Computed values

## tetragonal Pt4CuAl10 [I4/mmm], -1.2% uniaxial strain along [110]
EAM (force field) results
energy relative to the unstrained cell: 0.323 meV/atom
uniaxial stress, positive in tension: -0.534 GPa

## In2SeS, sheet, -1% biaxial strain in its plane
PBEsol results
remark: doubtful
electron affinity: 4.7 eV

## cubic BN [F-43m], +2% biaxial strain in the (001) plane
PBE results
volume: 6 Å³/atom
experiment: unstrained BN (F-43m): volume 5.91 Å³/atom (diffraction)

## hexagonal TaNbN2 [P-6m2]
PET-OMAD-S (machine-learned potential) results
remark: without LO-TO splitting
highest zone-center phonon: 594 cm-1

## tetragonal MnCo3 [P4/mmm], -1% biaxial strain in the (001) plane
PBE results
density of states within about 0.2 eV of the Fermi level: 0.991 states/eV per atom
mean Fermi velocity: 2.351 10⁵ m/s
spin polarisation near the Fermi level: -46.04 %
largest spin moment on one atom: 3.160 μB
energy relative to the unstrained cell: 1.243 meV/atom
mean in-plane stress, positive in tension: -1.781 GPa
experiment: unstrained Co0.75Mn0.25 (alloy, Fm-3m): ordered moment 0.6 μB (for Co, average moment)

## CuIn2Te4 [I-4], +2% biaxial strain in the (100) plane, other dimensions held
PBEsol results
density of states within about 0.2 eV of the Fermi level: 0.547 states/eV per atom
energy relative to the unstrained cell: 4.325 meV/atom
mean in-plane stress, positive in tension: 1.211 GPa

## Fe2Pt2PdNi3 [Pmm2]
PET-OMat-S (machine-learned potential) results
bulk modulus: 114 GPa

## zinc-blende GaSb [F-43m], -4.5% biaxial strain in the (111) plane
CHGNet 0.3.0+D3(BJ) (machine-learned potential) results
volume: 27 Å³/atom